Calculated properties

Si, (111)-oriented surface, H-terminated 12.6 Å slab by HSEsol → computed direct gap E_g,dir 2.444 eV [experiment: bulk Si (diamond, Fd-3m): smallest direct gap 3.3 eV (300 K)]
α-CsCl (No. 221) by DFT-PBEsol → computed direct gap E_g,dir 5.217 eV [experiment: band gap 8.3 eV]
Bi2Na2S3Te (No. 8), (010)-oriented surface, 8.3 Å thick by DFT (LDA) → computed direct gap E_g,dir 1.554 eV
BN (No. 187), sheet, 1 monolayer by DFT-PBE → computed direct gap E_g,dir 4.665 eV [experiment: BN (hexagonal (layered), P63/mmc): smallest direct gap 6.42 eV (film, 300 K, photocurrent excitation spectroscopy)]
magnesium zinc fluoride MgZnF4 (No. 113), (100)-oriented surface, 4.7 Å thick by HSE06@PBE → computed direct gap E_g,dir 7.090 eV
rutile SnO2 (No. 136), (100)-oriented surface, 11.9 Å thick by HSE06@PBE → computed direct gap E_g,dir 3.141 eV [experiment: SnO2 (P42/mnm): band gap 3.5 eV (n-type electrode)]
In4Te2SeS (Pm), sheet, 2 layers by PBEsol+D3(BJ) → computed direct gap E_g,dir 0.655 eV
Li-Ba-Bi compound LiBaBi (No. 189) by HSE06@PBE → computed direct gap E_g,dir 1.039 eV
tetragonal WMgSr2O6, (100)-oriented surface, 5.6 Å thick by DFT (LDA) → computed direct gap E_g,dir 2.611 eV [experiment: bulk WMgSr2O6 (I4/m): optical gap 3.6 eV (at room temperature, from the onset of optical absorption)]
GaInSeTe (No. 160), sheet, 1 monolayer by HSE06@PBE → computed direct gap E_g,dir 2.452 eV
GeSi2 (No. 156), (11-20)-oriented surface, H-terminated 7.8 Å slab by HSE03 → computed direct gap E_g,dir 1.692 eV
tin oxide SnO (No. 31), sheet, 1 monolayer by HSE06@PBE → computed direct gap E_g,dir 3.611 eV [experiment: bulk SnO (P4/nmm): smallest direct gap 2.5 eV]